Calculated properties

compound	space group	system	method	result	experimental value
Fe2B	I4/mcm, no. 140	-2.4% (001) biaxial strain	GGA-PBEsol	DOS within ~0.2 eV of E_F 0.864 states/eV per atom; spin polarization around the Fermi energy -9.49 %; largest on-site spin moment 1.592 μ_B; magneto-crystalline anisotropy energy per atom (positive values indicate an easy axis) 0.081 meV/atom; uniaxial magnetocrystalline anisotropy constant K_u (positive for easy axis) 1.550 MJ/m³; M_orb for the most magnetic atomic species 0.036 μ_B	unstrained Fe2B (I4/mcm): magnetic anisotropy constant 0.43 MJ/m³ (magnitude only); unstrained Fe2B (tetragonal CuAl2-type, I4/mcm): ordered moment 1.9 μB (for Fe)
HfZr2Mn3	P-3m1, no. 164	FM	SCAN	spin polarization around the Fermi energy -53.61 %; largest on-site spin moment 3.560 μ_B	-
BTe	Fmm2	+3.38% shear strain between [010] and [100]	LDA	strain energy per atom 1.464 meV/atom; shearing stress 0.675 GPa	-
Ga7NAs6	R3m	-	PET-OMat-S (machine-learned potential)	G_Hill 28.99 GPa; Hill-averaged Young's modulus 75.33 GPa; elastic constant C11 95.76 GPa; elastic constant C12 55.50 GPa; elastic constant C13 30.34 GPa; elastic constant C33 139.7 GPa	-